Calculated properties

We ran DFT (r2SCAN) on tetragonal strontium molybdate and found that its a-axis length is 5.412 Å and its unit-cell parameter c is 11.982 Å. In the lab, it shows a = 5.39, c = 12.021 Å (diffraction).
We ran revTPSS on alpha-Ta5Si3 (I4/mcm) and found that its a-axis length is 6.497 Å and its unit-cell parameter c is 11.815 Å. In experiments on Ta5Si3 (I4/mcm), a = 6.516 Å (T2, tetragonal).